First-principles data

HSE06 predicts that a sheet of MoSe2 (on the lattice of MoS2) has a calculated band gap of 1.94 eV. HSE06@PBE gives defect chalcopyrite cadmium aluminum sulfide a calculated band gap of 4.00 eV. When it is measured, the band gap is 3.82 eV (single crystal, 295 K, transmittance and reflectance).